Benchmark for CsSn (P-43n)

### Volume
| source | value | notes |
|---|---|---|
| r²SCAN | 49.52 Å³/atom | calculated |
| measured | 47.12 Å³/atom | diffraction |